Calculated properties

Ba2LaAg3O6 (P4/mmm, no. 123), (110) plane strained biaxially by +4.5%, remaining dimensions unchanged by GGA-PBEsol (remark: doubtful) => density of states within about 0.4 eV of the Fermi level 0.217 states/eV per atom
CdZnSiTe4 (Aem2, no. 39) by GGA-PBE => mean electron mass 0.69 m_e
ZrTiNbN3 (Imm2) by GGA-PBE => energy of formation -1.52 eV/atom
ZrRh (Pm-3m, no. 221), at 4 GPa by MACE-MPA-0 (machine-learned potential) => volume 17.6 Å³/atom; vs observed: ZrRh (Pm-3m) at ambient pressure: volume 17.89 Å³/atom (diffraction)